DFT results

Crystal & Symmetry & System & Theory & Remark & Result & measured \\
\hline
ordered Mg$_{0.5}$Cd$_{0.5}$SnO$_{3}$ & No. 146 & external pressure of 4 GPa & PBE & - & static dielectric constant 11.6 & - \\
LaHfNO$_{2}$ & No. 51 & external pressure of 9 GPa & r2SCAN & - & volume 13.4 Å^3/atom & - \\
ordered Sn$_{0.2}$Si$_{0.8}$C & No. 156 & biaxially strained by -1.2% in the (0001) plane & PBEsol & - & computed bandgap energy 0.56 eV & - \\
MnCoPd & No. 156 & - & PBEsol & - & formation energy per atom 0.19 eV/atom & - \\
Co2NiGe6 & P-3m1 & - & PBE & - & volume 15.4 Å^3/atom & - \\
3C-SiC & F-43m & +3% uniaxial strain along [110] & GFN1-xTB (tight binding) & - & effective mass of electrons 0.44 m₀ & unstrained SiC (zincblende, F-43m): electron mass 0.31 m_e \\
AgAlO$_{2}$ & No. 166 & - & LDA & without LO-TO splitting & top zone-centre optical mode 622 cm⁻¹ & highest zone-centre phonon 711 cm⁻¹ (3-layer polytype, powder, Raman) \\
ordered Mg$_{0.2}$Cd$_{0.8}$O & No. 160 & - & SevenNet-l3i5+D3(BJ) (machine-learned potential) & without LO-TO splitting & top zone-centre optical mode 559 cm⁻¹ & - \\
MoSSe & - & freestanding sheet & HSE06@PBE & - & E$_{vac}$ − E$_{CBM}$ 3.73 eV & - \\
NiZn & R-3m & on the lattice of CuZn & LDA & - & mean distance to the closest neighbouring atom 2.547 Å; mean Ni-site bond distance (CN = 12) 2.566 Å & - \\
HfWGe2Si2 & C2 & - & PET-OMat-S (machine-learned potential) & - & lowest ω$_{opt}$(Γ) (< 0 if imaginary) 100.6 cm⁻¹ & - \\
ordered Sn$_{0.5}$Si$_{0.25}$Ge$_{0.25}$O$_{2}$ & No. 47 & uniaxial strain ε = +1% along [100] & r2SCAN+D3(BJ) & - & directionally averaged hole effective mass (harmonic mean) 1.722 m₀ & - \\